DFT results

We ran mBJ on corundum-type dirhodium trioxide (on the r2SCAN structure) and found that its computed E$_g$^dir is 2.08 eV. When Rh2O3 (III, Pbca) is measured, the band gap is 1.2 eV.
We ran r²SCAN+rVV10 on trigonal titanium(II) bromide (TiBr$_2$) (P$\bar{3}$m1, trigonal) and found that its computed bandgap energy is 0.8 eV.
We ran r²SCANh on cotunnite-type strontium dihydride (Pnma, orthorhombic) and found that its a is 6.347 Å, its unit-cell edge length b is 3.842 Å and its unit cell dimension c is 7.301 Å. In the lab, it shows a = 6.382, b = 3.874, c = 7.322 Å (powder X-ray diffraction, on the paper's own axes).
When cubic Sn$_7$Ru$_3$ (Im$\bar{3}$m, cubic) is calculated with PET-OMat (a learned potential that was trained on PBE), at its own relaxed structure and not DFT's, the mean atomic volume is 21 Å^3/atom. When it is measured, the volume is 20.46 Å³/atom (293 K, diffraction).
When dolerophanite (copper(II) oxysulfate) is calculated with r²SCAN+rVV10, the computed bandgap energy is 1.1 eV.
When monoclinic manganese tetraboride (MnB$_4$) (P2$_1$/c, monoclinic) is calculated with vdW-DF-cx, the E$_f$ is -0.3 eV atom⁻¹.
When cubic Laves phase LaAl2 (Fd-3m) is calculated with optB86b-vdW, the a is 8.099 Å. Experiment gives it a = 8.18 Å (C15 (Cu2Mg type), diffraction).
When Ba2V2Te2O11 (P21/m) (on the r2SCAN structure) is calculated with B3LYP, the computed E$_g$^dir is 4.95 eV.
When chalcopyrite cadmium tin diphosphide is calculated with revPBE+D3, the low-frequency dielectric constant is 14. In the lab, CdSnP2 (I-42d) shows a static permittivity of 11.8 (chalcopyrite).
When rutile FeF2 (P42/mnm) is calculated with vdW-DF3-opt2, the computed E$_g$^dir is 0.31 eV.
When Na3Si17 (Fd-3m) is calculated with DFT (LDA), the E$_f$ is 0.0 eV atom⁻¹.
When β-Ti3Au (Pm-3n) is calculated with LAK, the E$_f$ is -0.3 eV atom⁻¹.
When skutterudite iridium triarsenide is calculated with HSEsol, the computed bandgap energy is 0.7 eV.
When CdCl2-type nickelous iodide is calculated with DFT-PBE, the a is 3.966 Å and the unit cell dimension c is 21.671 Å. As measured, it has a = 3.892 Å (CdCl2 type).
When B11 AuTi (P4/nmm, tetragonal) is calculated with optB86b-vdW, the mean atomic volume is 17 Å^3/atom. In the lab, AuTi (Pm-3m) shows a volume of 17.23 Å³/atom (diffraction).
When ZrCl4 (P2/c) is calculated with r²SCANh, the a is 6.512 Å, the unit-cell edge length b is 7.617 Å, the unit cell dimension c is 6.280 Å and the angle β between lattice vectors a and c is 108.28 deg. Measurements on ZrCl4 (P2/c) find a = 6.361, b = 7.407, c = 6.256 Å (X-ray diffraction, on the paper's own axes).
When monoclinic InSb$_2$S$_4$Cl (C2/m, monoclinic) is calculated with optB88-vdW, the a is 20.017 Å, the unit-cell edge length b is 3.902 Å, the unit cell dimension c is 11.545 Å and the angle β between lattice vectors a and c is 118.27 deg. When it is measured, a = 19.877, b = 3.852, c = 11.484 Å (293 K, X-ray diffraction, on the paper's own axes).
We ran G0W0 from PBE on rhombohedral cadmium dichloride (CdCl$_2$) (R$\bar{3}$m, rhombohedral) (on the r2SCAN+rVV10 structure) and found that its computed E$_g$^dir is 5.73 eV. In the lab, CdCl2 (R-3m) shows a band gap of 6.4 eV (single crystal, near-normal-incidence reflectance).
We ran MS2 on ThCr2Si2-type BaPd2As2 (I4/mmm) and found that its E$_f$ is -0.8 eV atom⁻¹.
When cubic aluminium arsenide is calculated with revPBE, the highest Γ phonon frequency (with NAC) is 378 cm-1 and the LO phonon frequency at Γ is 378 cm-1. Measurements on it find a zone-centre LO phonon of 404 cm⁻¹ (298 K, approximate value, Raman scattering).
When monoclinic dimercury sulfate (Hg$_2$SO$_4$) (P2/c, monoclinic) is calculated with rev-vdW-DF2, the a is 6.312 Å, the unit-cell edge length b is 4.476 Å, the unit cell dimension c is 8.512 Å and the angle β between lattice vectors a and c is 92.44 deg. As measured, it has a = 6.277, b = 4.429, c = 8.36 Å (single crystal, 295 K, single-crystal X-ray diffraction, on the paper's own axes).
When monoclinic tungsten(IV) chloride (WCl$_4$) (C2/m, monoclinic) is calculated with PBE0, the computed E$_g$^dir is 2.17 eV.
When orthorhombic InSmBa$_2$Te$_5$ (Cmc2$_1$, orthorhombic) is calculated with BLYP, the mean atomic volume is 41 Å^3/atom. In experiments on it, the volume is 35.76 Å³/atom (153 K, diffraction).
When cubic cobaltosic oxide (Co$_3$O$_4$) (Fd$\bar{3}$m, cubic) is calculated with r²SCAN+U, the a is 8.084 Å. As measured, it has a = 8.126 Å (spinel).